First-principles data

Calculations on orthorhombic Mn6B2Si [Immm, orthorhombic] (-2.4% biaxial strain in the (100) plane) with r2SCAN yield an a of 6.779 Å, a cell parameter along the b axis of 6.596 Å, a c lattice constant of 7.320 Å, a ρ_calc of 7.698 g/cm^3, an average distance from each atom to its closest neighbor of 2.038 Å and a smallest first-neighbour distance of manganese of 2.019 Å.
Measurements on unstrained Ca2Ta2O7 (Fd-3m) find a volume of 12.67 Å³/atom (diffraction). Calculations on cubic calcium pyrotantalate [Fd-3m, cubic] (+1% biaxial strain in the (001) plane) with HSE06 yield an atomic volume of 13 Å^3/atom.
Calculations on rhombohedral GaYCO [R-3m, rhombohedral] with SevenNet-0 (machine-learned potential) (remark: without LO-TO splitting) yield an ω_max(Γ) of 524 cm⁻¹.
Experiment gives unstrained LaFeO3 (orthorhombic perovskite, Pnma) an ordered moment of 4.4 μB (for Fe, neutron diffraction). Calculations on rhombohedral lanthanum iron oxide (-2% uniaxial strain along [11-20]) with HSE06 yield a maximum local spin moment of 4.049 μB.